Computed values

With GGA-PBE, we obtain for monoclinic Zn2CdSnO4 in Pm a me* of 0.49 m0.
Calculations on hexagonal ReV2WS8 in P-6m2 (same cell size and shape as WMo2ReS8) with optB86b-vdW yield a DOS near EF (about ±0.4 eV) of 0.602 states/eV per atom.
Calculations on orthorhombic HgCd2S3 in Imm2 (-0.75% isotropic strain within the (001) plane) with GGA-PBE yield a lowest zone-centre optic mode frequency (negative when imaginary) of 30.59 cm-1.
Calculations on rhombohedral B2NP in R3m (-0.8% isotropic strain within the (11-20) plane) with GGA-PBEsol yield a strain energy per atom of 2.155 meV/atom and a direction-averaged in-plane stress σip (positive for tension) of -4.785 GPa.
Calculations on cubic MnMg3O4 in Pm-3m (+1% isotropic strain within the (001) plane) with GGA-PBEsol yield an average volume per atom of 9.8 Å^3/atom.
With PBE+D3, we obtain for trigonal GaBaGeH in P3m1 ((11-20) in-plane biaxial strain of +4.5%, no out-of-plane cell relaxation) a strain energy per atom of 25.03 meV/atom and a direction-averaged in-plane stress σip (positive for tension) of 3.582 GPa.
Calculations on trigonal ordered In0.5Ga0.5As0.5Sb0.5 in P3m1 (-0.8% isotropic strain within the (10-10) plane) with PBE+D3(BJ) yield a DOS near EF (about ±0.2 eV) of 0.090 states/eV per atom.
With HSE06@PBE, we obtain for trigonal H2CdO2 in P-3m1 (+1% isotropic strain within the (0001) plane) a computed bandgap energy of 3.25 eV. When H2CdO2 (P-3m1) is measured, the band gap is 4.45 eV (nanostructure, 40 nm, optical absorption).